DFT results

With r2SCAN, we obtain for Ga substituting for Zn in Cd3ZnS2Se2 (P3m1) (1 in 4) a lattice constant a of 4.179 Å, a lattice constant c of 13.70 Å, an average distance from the impurity site to the 4 nearest atoms of 2.559 Å and a volumetric strain based on volume per atom of 1.110 %.
With PBEsol, we obtain for cubic BZO (Pm-3m) a lattice constant a of 4.180 Å, a calculated density of 6.290 g/cc, an average nearest-neighbour interatomic distance of 2.263 Å and an average distance from Zr to its 6 nearest neighbors of 2.090 Å. In the lab, it shows a = 4.193 Å (polycrystal, X-ray diffraction) and a density of 6.26 g/cm³ (pycnometry).